Computed values

RbMn2PuBr8 (P-3, trigonal) / r²SCAN+U / calculated smallest direct gap: 1.82 eV / calculated band gap in the presence of spin-orbit coupling: 1.76 eV
MgCrO4·5H2O (P-1, triclinic) / r²SCAN+rVV10 / electron effective mass along a direction 3° from [100]: 9.8 m0
NpIn3 (Pm-3m, cubic) / DFT (r2SCAN) / largest sphere-integrated spin magnetic moment: 3.84 μB; vs measured: ordered moment 1.5 μB (for Np, 4 K, Mössbauer spectroscopy)
CaIrAl (Pbcm, orthorhombic) / DFT (r2SCAN) / average QTAIM charge of Ca: 1.35 e / average QTAIM charge of Ir: -3.04 e / average QTAIM charge of Al: 1.69 e
C5H14Cl2N2O3Pt (P-1) / r²SCAN+rVV10 shifted to the HSE06 gap / direct absorption onset at α = 1 μm⁻¹: 4.65 eV / calculated absorption onset relative to the band gap: 0.62 eV / direct absorption onset at α = 10 μm⁻¹: 5.05 eV / α_dir(589 nm): 0.00 per μm / η_max of an ideal 0.5 μm thick solar cell (direct transitions only): 0.0 %
V5S6 (P-31c, trigonal) / DFT (r2SCAN) / sulfur electric field gradient (Vzz): -3.19 ×10²¹ V/m² / EFG asymmetry (S): 0.25 / magnitude of CQ(S): 5.35 MHz / max. NQR freq. (S): 2.70 MHz
HoNi2Si2 (I4/mmm, tetragonal) / DFT (r2SCAN) / orbital-resolved DOS at EF for Ho 5d (eV⁻¹ per Ho atom): 0.66 / orbital-resolved DOS at EF for Ni 3d (eV⁻¹ per Ni atom): 0.73 / orbital-resolved DOS at EF for Si 3p (eV⁻¹ per Si atom): 0.32
terbium calcium oxyborate (Ca4TbO(BO3)3) (Cm, monoclinic) / r²SCAN shifted to the HSE06 gap / zero-frequency electronic refractive index: 1.71 / optical permittivity ε_opt: 2.93 / real refractive index (589 nm): 1.73 / zero-frequency electronic birefringence Δn(0): 0.029 / birefringence (λ = 589 nm): 0.030 / constringence: 59
RhIr2Zn8 (Immm, orthorhombic) / DFT (r2SCAN) / bandwidth of hyperbolic dispersion: 0.00 eV / interband ε2 averaged over 800–2500 nm: 30
Sc3O3(PO4) (R3m) / DFT (r2SCAN) / minimum phosphorus–oxygen bond distance d_min: 1.53 Å / minimum scandium–oxygen bond distance d_min: 1.99 Å
GaAlP2 (I-42d) / r²SCAN shifted to the HSE06 gap / calculated absorption onset relative to the band gap: 1.09 eV / direct absorption onset at α = 10 μm⁻¹: 3.75 eV / α_dir(589 nm): 0.00 per μm / η_max of an ideal 0.5 μm thick solar cell (direct transitions only): 1.3 %
C9H6O4Zn (P21/c, monoclinic) / r²SCAN + spin-orbit coupling / valence-band spin-splitting energy: 0.00 meV / linear-in-k valence-band spin-splitting parameter: 0.00 eV Å / conduction-band spin splitting: 0.00 meV / spin-splitting strength α in the conduction band: 0.00 eV Å
Cs2TlIF2 (P4/mmm, tetragonal) / r²SCAN+rVV10 / conduction-band effective mass parallel to the ab plane: 0.94 m0 / conduction-band effective mass along c: 0.17 m0
Fe2CoNiN (P4/mmm, tetragonal) / DFT (r2SCAN) / interband ε2 averaged over 800–2500 nm: 29
BiFe2InO6 (R3, rhombohedral) / r²SCAN+U / me*: 1.90 m0
In2TiF8 (C2/m, monoclinic) / hybrid DFT (HSE06) / calculated smallest direct gap: 3.09 eV / calculated band gap in the presence of spin-orbit coupling: 2.96 eV
CoZn6 (Cmmm, orthorhombic) / DFT (r2SCAN) / average QTAIM atomic volume of Co: 13.4 Å^3 / average QTAIM atomic volume of Zn: 14.2 Å^3
Na3LiPt2O6 (C2/m) / DFT (r2SCAN) / me*: 1.50 m0
CeMnGe (P4/nmm, tetragonal) / DFT (r2SCAN) / formation enthalpy: -0.65 eV/atom
C9H11ClN4 (P-1, triclinic) / r²SCAN+rVV10 shifted to the HSE06 gap / direct absorption onset at α = 1 μm⁻¹: 4.00 eV / calculated absorption onset relative to the band gap: 0.01 eV / direct absorption onset at α = 10 μm⁻¹: 4.36 eV / α_dir(589 nm): 0.00 per μm / η_max of an ideal 0.5 μm thick solar cell (direct transitions only): 0.0 %
CeZrF7 (P21) / r²SCAN+U / formation enthalpy: -4.22 eV/atom
ordered Ba0.5Ca0.5Ag (P4/mmm, tetragonal) / DFT (r2SCAN) / V/N: 29.3 Å^3/atom
NaCr2Cl6 (C2/m, monoclinic) / r²SCAN+U / TCW: 203 K
YSc3O6 (P21/m, monoclinic) / DFT (r2SCAN) / mh* (32° from c): 0.70 m0 / effective hole mass parallel to b: 2.4 m0 / hole effective mass at 32° from the a* axis: 4.4 m0